Calculated properties

rev-vdW-DF2 gives As₁₀Te₃ (R3̄m) (under an applied pressure of 3 GPa) a volume of 22.8 Å³/atom.
SevenNet-l3i5 (machine-learned potential) predicts that the strontium tin oxide SrSnO₃ (Imma) (biaxially strained by -2% in the (100) plane) has a volume of 13.4 Å³/atom. In the lab, unstrained SrSnO3 (Pnma) shows a volume of 13.07 Å³/atom (diffraction).
PET-OMAD-S (machine-learned potential) gives Zn8S5Se2Te (P3m1) an elastic constant C44 of 26.46 GPa, a Poisson's ratio (Hill average) of 0.304, a longitudinal speed of sound in a polycrystal of 4.752 km/s, a transverse speed of sound in a polycrystal of 2.522 km/s and an elastic Debye temperature of 304.2 K.
MACE-MPA-0 (machine-learned potential) gives the calcium magnesium lead phosphide CaMgPb₂P₄ (I4̄2m) an energy relative to the I-4 order of 8.125 meV/atom.
GGA-PBEsol predicts that NaCaHfNbO₆ (F4̄3m) (using the NaSrHfNbO₆ cell parameters) has a mean electron mass of 0.48 m_e.
r²SCAN predicts that Rh8Al5Ga3 (P1) (P1 order with 58% unlike pairs) has a volume of 13.8 Å³/atom.
SevenNet-l3i5 (machine-learned potential) gives V5CrFe4 (P4/mmm) a bulk modulus of 232 GPa.
SevenNet-l3i5 (machine-learned potential) gives Sc₂SbS (R3̄m) (using the Sc₂BiS cell parameters) an elastic constant C44 of 26.59 GPa, a Poisson's ratio (Hill average) of 0.348, a longitudinal speed of sound in a polycrystal of 5.054 km/s, a transverse speed of sound in a polycrystal of 2.439 km/s and an elastic Debye temperature of 290.0 K.